C6H12O2N2 (P-1): theory against experiment

Volume: experiment: 8.27 Å³/atom (273 K, diffraction) | calculated: r²SCAN+rVV10 7.52 Å³/atom